DFT results

Crystal, Space group, System, Theory, Remark, Average volume per atom [Å3/atom], measured
Hf2MgC, Cmcm, -, PBEsol, -, 17.3, -
Sr2CoWO6, I4/m, -, SevenNet-l3i5 (machine-learned potential), -, 12.9, Sr2CoWO6 (P21/c): volume = 12.39 Å³/atom (diffraction)
TiTaAl, "P6_3/mmc, #194", -, WC, -, 16.4, -
Ca4BiSe2Cl, "I4/mmm, #139", -, HSE06, -, 28.3, -
SnSi5, "P-3m1, #164", -, PBEsol, -, 21.8, -
Hg5SeTe4, I-4m2, -, PBEsol, -, 33.4, -
VHfTaSe6, "R3, #146", -, rev-vdW-DF2, -, 22.4, -
NbSe2 (niobium(IV) selenide), "Pa-3, #205", -, r²SCAN+rVV10, -, 21.8, NbSe2 (P-6m2): volume = 21.56 Å³/atom (diffraction)
PtMn7, "P-6m2, #187", -, SevenNet-0 (machine-learned potential), -, 11.6, -
VMo3Au2, "P1, #1", -, r2SCAN, -, 15.8, -
C8H5NiS5, "P2_1, #4", at a pressure of 3 GPa, MACE-MPA-0+D3(BJ) (machine-learned potential), doubtful: it relaxed to a cell whose proportions differ from the given one's by over 8%, 12.1, "C8H5NiS5 (P21) at ambient pressure: volume = 14.36 Å³/atom (293 K, diffraction)"
Cu3Fe2Co, "Pm, #6", at a pressure of 6 GPa, PBEsol, -, 10.9, -
Ag5Pd5Sn2, Pmmm, -, PBEsol, -, 16.4, -
BaSrGa4, "P2/m, #10", -, PBEsol, doubtful: it relaxed to a cell whose proportions differ from the given one's by over 8%, 26.8, -
NaSrHgBi, "F-43m, #216", -4.5% (001) biaxial strain, PBEsol, -, 27.8, -
C14H8Fe2N6O4S4, "P-1, #2", at a pressure of 4 GPa, r²SCAN+D3(BJ), -, 10.5, "C14H8Fe2N6O4S4 (P-1) at ambient pressure: volume = 12.81 Å³/atom (273 K, diffraction)"
WTeO6, "Cmmm, #65", -, PBEsol, -, 14.8, -
Co4Ni3Ga, "I4/mmm, #139", -, PBEsol, -, 10.7, -
Ti6Y2N, P-3m1, -, PET-OMAD-S (machine-learned potential), -, 18.2, -
AuCuSO, "R3m, #160", -, MACE-MPA-0 (machine-learned potential), -, 17.9, -
NaGaSSe, P3m1, -, rev-vdW-DF2, -, 24.3, -
NbO (niobium(II) oxide), "P-6m2, #187", -, PBEsol, -, 10.9, NbO (Pm-3m): volume = 12.44 Å³/atom (diffraction)
Zn2CdO3, "Cmc2_1, #36", -, r2SCAN, -, 13.2, -
Ti3Mo, "Imma, #74", -, EAM (force field), doubtful: it relaxed to a cell whose proportions differ from the given one's by over 8%, 17.1, -
Mo6MnFeAl4C4, "Cm, #8", -, r2SCAN, doubtful, 12.7, -
Xe (xenon), "Fm-3m, #225", -, r²SCAN+D3(BJ), -, 61.1, -
PbZn4Se5, "I-4m2, #119", -, PET-MAD-S 1.6 (machine-learned potential), -, 25.5, -
SiC (carborundum), "P-3m1, #164", -, PBEsol, -, 10.7, SiC (R3m): volume = 10.35 Å³/atom (diffraction)
TaV2Rh3Ni6, "C2/m, #12", +1.5% (100) biaxial strain, PBEsol, -, 12.3, -
Zr2TiV6Mn3, "Immm, #71", +1% uniaxial deformation along [001], HSE06, -, 14.1, -
HgIn4P4Se, R3m, -, r2SCAN, -, 26.4, -
A15 Ta3Au, "Pm-3n, #223", +2.4% uniaxial deformation along [110], EAM (force field), -, 19.0, unstrained Ta3Au (Pm-3n): volume = 17.78 Å³/atom (diffraction)